Computed values

Crystal, Symmetry, Case, Functional, Remark, Result, observed
Pb3CdSe4, "C2/m, no. 12", "(010) biaxial strain, ε = -1.5%", HSE06 hybrid DFT, -, calculated Eg (direct) 1.347 eV, -
MgZnP, "C2/m, no. 12", -, SCAN, -, calculated electronic band gap 0.3 eV, -
Al4NP2As, "Amm2, no. 38", -, GFN1-xTB (tight binding), -, cell volume per atom 19 Å³ per atom, -
VPd2Ag, P4/mmm, -, DFT (PBEsol), -, incompressibility 178 GPa, -
AlBAs2, "P-4m2, no. 115", "(001) biaxial strain, ε = -0.5%", DFT (PBEsol), -, cell volume per atom 18 Å³ per atom, -
4H-SiC, "P6_3mc, no. 186", -, r²SCAN0, -, calculated electronic band gap 4.1 eV, "band gap = 3.2 eV (4H, scanning tunnelling spectroscopy)"
GaMoO4F, "P4/nmm, no. 129", pressure: 12 GPa, HSE12s, -, calculated electronic band gap 5.1 eV, -
zinc-blende GaN, -, "(001) biaxial strain, ε = -0.8%", r2SCAN meta-GGA, -, cell volume per atom 11 Å³ per atom, unstrained GaN (P63mc): volume = 11.52 Å³/atom (diffraction)
InGa2Al3Sb6, "P3m1, no. 156", "(11-20) biaxial strain, ε = +2%", AM05, -, calculated electronic band gap 0.0 eV, -
SiSn, P-6m2, at 1 GPa, HSE06 hybrid DFT, -, cell length a 4.205 Å; length of lattice vector c 6.944 Å; calculated density 4.584 g/cm³; nearest-neighbor distance averaged over all atoms 2.471 Å; shortest bond length from Si to its first coordination sphere 2.358 Å; longest Si–X distance (X = first-shell neighbor) 2.584 Å, -
KGaSe2, I4/mcm, -, PET-MAD-S 1.6 (machine-learned potential), -, second-order elastic constant C44 15.01 GPa; νH 0.219; longitudinal wave speed cL in a polycrystal 3.476 km/s; transverse wave speed cT in a polycrystalline solid 2.084 km/s; Debye temperature (elastic) 230.8 K, -
Al7N2P4As, "R3m, no. 160", constrained to the Ga7N2P4As lattice, r2SCAN meta-GGA, without LO-TO splitting, highest-frequency Γ mode without LO–TO splitting 733 cm⁻¹, -